Calculated properties

Compound  Space group  Case  experimental value  Functional  Result
Ge3Sn  #156  substitutional gallium impurity at the tin site (GaSn), x_Ga = 25%  -  DFT-PBE  lattice constant a 4.162 Å; lattice constant c 6.951 Å; mean distance from the doped site to its 4 nearest neighbours 2.495 Å; change in volume per atom -2.964 %
zinc blende ZnS  #216  substitutional chlorine impurity at the sulfur site (ClS), 1 of 16 replaced  -  DFT-PBEsol  lattice constant a 5.402 Å; mean distance from the doped site to its 4 nearest neighbours 2.542 Å; change in volume per atom 2.454 %
3C-SiC  F-43m  -  a = 4.359 Å (3C, 300 K), density 3.15 g/cm³ (beta, single crystal)  DFT-PBE  lattice constant a 4.386 Å; density 3.156 g/cm³; mean distance to the nearest neighbour 1.899 Å; mean distance from C to its 4 nearest neighbours 1.899 Å
In2ScGaO6  R3  Sn substituting for Ga, 1 in 4  -  DFT-PBEsol  lattice constant a 5.372 Å; lattice constant c 14.23 Å; mean distance from the doped site to its 6 nearest neighbours 2.088 Å; change in volume per atom 2.404 %
TaWGe2Si2  #38  -  -  DFT-PBEsol  lattice constant a 4.645 Å; lattice constant b 4.647 Å; lattice constant c 8.129 Å; density 10.72 g/cm³; mean distance to the nearest neighbour 2.670 Å; shortest distance between two atoms 2.668 Å
scheelite-type zirconium(IV) silicate  -  -  a = 4.734 Å (scheelite)  DFT-r2SCAN  lattice constant a 4.742 Å; lattice constant c 10.53 Å
C15b HfNi5  -  substitutional platinum impurity at the nickel site (PtNi) (6-fold site), 1 of 20 replaced  -  DFT-PBE  lattice constant a 6.728 Å; mean distance from the doped site to its 6 nearest neighbours 2.457 Å; change in volume per atom 2.252 %
In3Al2P2As3  #8  substitutional sulfur impurity at the arsenic site (SAs) (next to 3 Al and 1 In), x_S = 11.1%  -  DFT-r2SCAN  lattice constant a 13.80 Å; lattice constant b 4.116 Å; lattice constant c 10.06 Å; mean distance from the doped site to its 4 nearest neighbours 2.539 Å; change in volume per atom -0.049 %
α-ThSi2-type lanthanum disilicide  #141  substitutional lutetium impurity at the lanthanum site (LuLa), 1 of 10 replaced  -  DFT-PBE  lattice constant a 4.306 Å; lattice constant c 13.84 Å; mean distance from the doped site to its 12 nearest neighbours 3.176 Å; change in volume per atom -1.499 %
Mg2GeSiO6  R3  -  -  DFT-PBEsol  lattice constant a 4.860 Å; lattice constant c 13.63 Å
CoNiSi4  #166  -  -  DFT-PBE  lattice constant a 3.805 Å; lattice constant c 18.65 Å; density 4.899 g/cm³; mean distance to the nearest neighbour 2.311 Å; shortest distance between two atoms 2.296 Å
TiNbRu4Al2  #166  -  -  DFT-r2SCAN  lattice constant a 4.316 Å; lattice constant c 21.13 Å
Ba3CdF8  #6  -  -  DFT-PBEsol  lattice constant a 6.622 Å; lattice constant b 3.980 Å; lattice constant c 7.541 Å
rutile vanadium(IV) oxide  #136  -  a = 4.53, c = 2.869 Å (rutile, high-temperature tetragonal phase), density 4.65 g/cm³ (tetragonal, theoretical density)  DFT-PBEsol  lattice constant a 4.539 Å; lattice constant c 2.807 Å; density 4.763 g/cm³; mean distance to the nearest neighbour 1.907 Å; shortest distance between two atoms 1.907 Å
germanium(II) sulfide (GeS)  #160  -  GeS (amorphous): density 3.31 g/cm³  rev-vdW-DF2  lattice constant a 3.798 Å; lattice constant c 9.821 Å; density 4.252 g/cm³; mean distance to the nearest neighbour 2.559 Å; mean spacing of the layers 3.273 Å
In5Ga3Se5S3  #1  -  -  PBE+D3(BJ)  lattice constant a 3.867 Å; lattice constant b 6.715 Å; lattice constant c 16.67 Å
WB4  Immm  C substituting for B, under +1.5% of biaxial strain in the (001) plane, 1 in 32  -  DFT-PBEsol  lattice constant a 3.002 Å; lattice constant b 5.026 Å; lattice constant c 5.736 Å; mean distance from the doped site to its 4 nearest neighbours 1.888 Å; change in volume per atom -0.297 %
Fe5Co2Ni3  #10  -  -  DFT-PBEsol  lattice constant a 4.298 Å; lattice constant b 2.472 Å; lattice constant c 10.24 Å; density 8.836 g/cm³; mean distance to the nearest neighbour 2.472 Å; β of the conventional cell 97.99 °
GeSiC2  P-4m2  Sb substituting for Ge, 1 in 8  -  DFT-r2SCAN  lattice constant a 3.168 Å; lattice constant c 4.507 Å; mean distance from the doped site to its 4 nearest neighbours 2.091 Å; change in volume per atom 1.872 %
ZrTa5C6  #164  -  -  DFT-r2SCAN  lattice constant a 3.180 Å; lattice constant c 15.60 Å
mercury(II) telluride (HgTe)  #154  substitutional chlorine impurity at the tellurium site (ClTe), doped at 1 in 12, biaxially strained by +2.25% in the (0001) plane  -  DFT-PBEsol  lattice constant a 4.613 Å; lattice constant c 10.04 Å; mean distance from the doped site to its 2 nearest neighbours 2.664 Å; change in volume per atom 0.602 %
TiPdGe  P-62m  -  a = 6.603, c = 3.7 Å (X-ray diffraction)  DFT-r2SCAN  lattice constant a 6.594 Å; lattice constant c 3.722 Å; density 8.065 g/cm³; mean distance to the nearest neighbour 2.563 Å; shortest distance between two atoms 2.477 Å
Mo3ReS5Te3  #8  -  -  PBE+D3(BJ)  lattice constant a 15.85 Å; lattice constant b 3.252 Å; lattice constant c 11.25 Å; density 7.199 g/cm³; mean distance to the nearest neighbour 2.471 Å; β of the conventional cell 125.9 °
wurtzite AlN  P63mc  C substituting for N, 1 in 24  -  DFT-PBE  lattice constant a 3.145 Å; lattice constant c 5.008 Å; mean distance from the doped site to its 4 nearest neighbours 1.970 Å; change in volume per atom 0.734 %